The (112̄0) face of ordered Ga₀.₅Al₀.₅P₀.₅Sb₀.₅ (P3m1, No. 156) (8.2-Å-thick slab) was studied in HSE06, where its calculated minimum vertical band gap equals 1.933 eV.

Within GGA-PBE, the (010) face of Al₆As₅P (Cm, No. 8) (12.1-Å-thick slab) is found to have a calculated minimum vertical band gap of 1.550 eV.

arsenic triselenide (P2₁/c, No. 14) was studied in HSE06@PBE, where its calculated minimum vertical band gap equals 1.819 eV. As measured, As2Se3 (phase not stated) has a smallest direct gap of 2.0 eV (single crystal, 300 K, optical absorption).

ordered Cd₀.₅Zn₀.₅S (P3m1, No. 156) was studied in HSE06+D3(BJ), where its calculated minimum vertical band gap equals 2.595 eV.

Within PBE+D3, a 2D sheet of copper(I) iodide (P3m1, No. 156) (N = 4 layers) is found to have a calculated minimum vertical band gap of 1.906 eV. Measurements on bulk CuI (F-43m) find a band gap of 2.95 eV (298 K).

Within HSE06, a sheet of ZrNCl (R-3m) (1 layer) is found to have a calculated minimum vertical band gap of 3.212 eV. Experiment gives bulk ZrNCl (R-3m) a smallest direct gap of 3.4 eV (at an unstated temperature, by optical absorption).

The (010) face of iridarsenite (iridium diarsenide) (6.1-Å-thick slab) was studied in HSE06@PBE, where its calculated minimum vertical band gap equals 1.101 eV.

2H-tungsten disulfide (P6₃/mmc, No. 194) was studied in GGA-PBE, where its calculated minimum vertical band gap equals 1.815 eV. Experiment gives WS2 (P63/mmc) a smallest direct gap of 1.97 eV (spectroscopic ellipsometry).

Within PBE+D3(BJ), Ga4SeS3 (Cm) is found to have a calculated minimum vertical band gap of 1.226 eV.

Within HSE06@PBE, a 2D sheet of SnMgO₂ (Aem2, No. 39) (N = 2 layers) is found to have a calculated minimum vertical band gap of 2.607 eV.

The (010) face of In₂Al₂N₃P (Cm, No. 8) (8.8-Å-thick slab) was studied in HSE06, where its calculated minimum vertical band gap equals 1.905 eV.

Within HSE06, the (112̄0) face of B₂NP (P3m1, No. 156) (7.2-Å-thick slab) is found to have a calculated minimum vertical band gap of 2.085 eV.

Within HSE06@PBE, ordered Hf₀.₇₅Zr₀.₂₅Se₂ (C2/m, No. 12) is found to have a calculated minimum vertical band gap of 1.404 eV.

Within PBE0@PBE, the (112̄0) face of alumina (R3̄, No. 148) (7.2-Å-thick slab) is found to have a calculated minimum vertical band gap of 6.089 eV. Measurements on bulk Al2O3 (R-3c) find a band gap of 8.8 eV.

Within PBE+D3(BJ), the (0001) face of rhombohedral indium oxide (7.3-Å-thick slab) is found to have a calculated minimum vertical band gap of 1.649 eV. When bulk In2O3 (cubic, Ia-3) is measured, the band gap is 2.8 eV.

Within PBE0@PBE, the (112̄0) face of GaAl₂As₃ (P3m1, No. 156) (6.0-Å-thick slab) is found to have a calculated minimum vertical band gap of 1.876 eV.

Within GLLB-SC, a 2D sheet of SnSSe (Cm, No. 8) (N = 2 layers) is found to have a calculated minimum vertical band gap of 1.610 eV.

Sn2GeSe6 (C2/m) was studied in HSE06 (remark: doubtful: the step to a band edge, which was taken from another method's bands, may not hold here), where its calculated minimum vertical band gap equals 0.795 eV.

Within HSE06@PBE, the (11-20) surface of CuPt-ordered Ga2PAs (R3m) (9.8 Å film) is found to have a calculated minimum vertical band gap of 1.810 eV. Experimentally, GaP0.5As0.5 (alloy, F-43m) has a smallest direct gap of 2.04 eV (polycrystal, 1e+17 carriers per cm³, 300 K, electroreflectance).

Within PBE0@PBE, ordered W₀.₅Mo₀.₅O₃ (Pmc2₁, No. 26) is found to have a calculated minimum vertical band gap of 4.571 eV.

The (112̄0) face of MgZnNF (P6̄m2, No. 187) (3.5-Å-thick slab) was studied in PBEsol+D3, where its calculated minimum vertical band gap equals 2.490 eV.

Hf₃S₅Te (Cm, No. 8) was studied in r2SCAN+rVV10 (remark: doubtful: the gap is so narrow that the bands may be crossed or inverted), where its calculated minimum vertical band gap equals 0.326 eV.

Within LDA, Ga3AlN4 (C2/m) is found to have a calculated minimum vertical band gap of 1.145 eV. Measurements on Ga3AlN4 (alloy, P63mc) find a band gap of 3.95 eV (film, 106 nm, 300 K, spectroscopic ellipsometry).

Within PBE+D3(BJ), the (110) face of zinc-blende ZnS (F4̄3m, No. 216) (5.7-Å-thick slab) is found to have a calculated minimum vertical band gap of 2.454 eV. In experiments on bulk ZnS (sphalerite, F-43m), the band gap is 3.54 eV (298 K).